DFT results

Calculations on GeC [P3m1] (-3% biaxial strain in the (0001) plane) with GFN1-xTB (tight binding) yield a mean atomic volume of 11.8 Å3/atom. With rigid-ion Morse (force field), we obtain for kyanite (Al2SiO5) (ε_[001] = +3%, uniaxial) a mean atomic volume of 9.2 Å3/atom. In experiments on unstrained Al2SiO5 (P-1), the volume is 9.17 Å³/atom (298 K, diffraction). With PET-OMat-S (machine-learned potential), we obtain for trigonal ordered Ge0.25Si0.75O2 [P3] a mean atomic volume of 16.6 Å3/atom. Calculations on rhombohedral LiAlPCl [R3m] with DFT-LDA yield a mean atomic volume of 21.1 Å3/atom. Calculations on monoclinic zirconium molybdate [C2/c] (ε_[100] = -1%, uniaxial) with SevenNet-0 (machine-learned potential) yield a mean atomic volume of 13.7 Å3/atom. Experiment gives unstrained ZrMo2O8 (C2/c) a volume of 13.00 Å³/atom (diffraction). Calculations on rhombohedral Ga2CS [R3m] (ε_[0001] = -2%, uniaxial) with PET-OMat-S (machine-learned potential) yield a mean atomic volume of 16.2 Å3/atom. With GGA-PBE, we obtain for MnFePtNi [Pmm2] (-0.5% biaxial strain in the (001) plane) a mean atomic volume of 13.1 Å3/atom. With CHGNet 0.3.0 (machine-learned potential), we obtain for tetragonal CdZnHg2Te4 [P-42m] (ε_[001] = +1%, uniaxial) a mean atomic volume of 34.9 Å3/atom. Calculations on chalcopyrite copper gallium telluride [I-42d] (ε_[001] = +0.75%, uniaxial) with PET-MAD-S 1.6 (machine-learned potential) yield a mean atomic volume of 27.5 Å3/atom. Calculations on rhombohedral Sc2Fe17C3 [R-3m] (ε_[0001] = +2.4%, uniaxial) with GGA-PBEsol yield a mean atomic volume of 11.2 Å3/atom. With DFT-LDA, we obtain for NbMoC2 [Pmm2] a mean atomic volume of 10.6 Å3/atom. Calculations on tetragonal Ta2Nb2CN3 [P4/mmm] (under an applied pressure of 6 GPa) with r²SCAN yield a mean atomic volume of 10.6 Å3/atom. With GGA-PBEsol, we obtain for cubic CdZnGa4O8 [F-43m] (ε_[110] = +1.2%, uniaxial) a mean atomic volume of 11.0 Å3/atom. Calculations on trigonal RuNi2Co3 [P3m1] with GGA-PBE yield a mean atomic volume of 11.5 Å3/atom. Calculations on fcc cobalt with rSCAN yield a mean atomic volume of 10.9 Å3/atom. Experiment gives Co (Fm-3m) a volume of 11.17 Å³/atom (diffraction). With rVV10, we obtain for tetragonal Ni11Ge2Te4 [P4mm] a mean atomic volume of 16.0 Å3/atom.